When unstrained LaRh3B (Pm-3m) is measured, the volume is 15.42 Å³/atom (diffraction). perovskite-type LaRh$_3$B (uniaxial strain ε = +2.25% along [001]) was studied in MACE-MPA-0 (machine-learned potential), where its volume equals 15.8 Å³ per atom. HfZr2TiSi4 [Pm] was studied in PBE, where its volume equals 16.9 Å³ per atom. Measurements on unstrained MnFe2Si (Fm-3m) find a volume of 10.92 Å³/atom (diffraction). Within MACE-MPA-0 (machine-learned potential), MnFe$_2$Si [R-3m] ((11-20)-plane biaxial strain: +1.5%) is found to have a volume of 11.1 Å³ per atom. Within PBE, Ti$_2$N$_2$O [Cmc2$_1$] is found to have a volume of 16.7 Å³ per atom. Measurements on PdGe (Pnma) find a volume of 15.75 Å³/atom (diffraction). Within PET-OMat-S (machine-learned potential), MnP-type PdGe [Pnma] is found to have a volume of 16.6 Å³ per atom. VNiZn [Imm2] was studied in PBE, where its volume equals 12.5 Å³ per atom. Within PBE+D3(BJ), Bi5SbSe6 [P3m1] is found to have a volume of 28.8 Å³ per atom. When CsNiCl3 (P63/mmc) is measured, the volume is 25.93 Å³/atom (100 K, diffraction). CsNiCl3 [P63/mmc] was studied in PBEsol+U, where its volume equals 25.7 Å³ per atom. Within LDA, PdCo3Si8 [Cmmm] is found to have a volume of 12.9 Å³ per atom. Within r2SCAN, ordered In$_{0.6}$Al$_{0.4}$As [R3m] ((0001)-plane biaxial strain: +2%) is found to have a volume of 26.9 Å³ per atom. Within PBE, NaK3H4 [Pmmm] is found to have a volume of 20.9 Å³ per atom. Experiment gives LiBO2 (P21/c) a volume of 9.26 Å³/atom (diffraction). LiBO$_2$ [P2$_1$/c] was studied in r2SCAN, where its volume equals 9.3 Å³ per atom.